First-principles data

When CdS (P3m1) (-1.5% biaxial strain in the (0001) plane) is calculated with PET-OMat-S (machine-learned potential), the energy difference ΔE with respect to the unstrained lattice is 3.495 meV per atom and the avg. in-plane stress (+ = tension) is -1.438 GPa.
We ran B3LYP on Pb3SnSe3Te (Pm) (remark: doubtful: the step to a band edge, which was taken from another method's bands, may not hold here) and found that its calculated direct band gap is 0.947 eV.
We ran PET-OMat-S (machine-learned potential) on K2Ge2Se5 (P21/m) (remark: doubtful) and found that its volume per atom is 35.0 A^3/atom. In the lab, K2Ge2Se5 (P21/m) shows a volume of 32.08 Å³/atom (diffraction).
When zinc blende SiGe is calculated with r2SCAN meta-GGA, the volume per atom is 21.3 A^3/atom.
We ran DFT (PBEsol) on Zn2MgS3 (P3m1) and found that its static dielectric constant ε0 is 8.3.
We ran DFT-LDA on Zn2PBr (R3m) (-1% isotropic strain within the (0001) plane) and found that its energy difference ΔE with respect to the unstrained lattice is 2.503 meV per atom and its avg. in-plane stress (+ = tension) is -1.667 GPa.
We ran DFT (PBEsol) on Al6Pt3Co (P3m1) (+0.8% isotropic strain within the (0001) plane) and found that its (0001) out-of-plane strain is -0.543 %.
When GaScB2N4 (P-42m) is calculated with PET-OMat-S (machine-learned potential), the compression modulus is 216 GPa.
When Cu2Pt (P-3m1) is calculated with DFT-LDA, the density of states within about 0.2 eV of the Fermi energy is 0.354 states/eV per atom.
When In4As3Sb (Amm2) is calculated with PBE+D3 (remark: doubtful: it includes the strain energy of another functional's geometry), the ΔE relative to the I-42m configuration is 7.797 meV per atom.
When GeSi3O8 (C2/m) is calculated with HSE06@PBE, the calculated band gap is 6.06 eV.
When Al3Ga2P3As2 (R3m) (+0.75% isotropic strain within the (0001) plane) is calculated with DFT (PBE), the volume per atom is 22.2 A^3/atom.
We ran HSE06@PBE on ZnCd5S5Se (P2) (+3% uniaxial strain parallel to [001]) and found that its calculated band gap is 1.89 eV.
When GeSi11 (Cm) is calculated with r2SCAN meta-GGA (remark: doubtful: it includes the strain energy of another functional's geometry), the ΔHf is 0.01 eV per atom.
When ZnPbSSe (P3m1) is calculated with vdW-DF2, the ΔHf is -0.70 eV per atom.
When Al4YScN6 (Cm) is calculated with DFT (PBEsol), the volume per atom is 11.9 A^3/atom.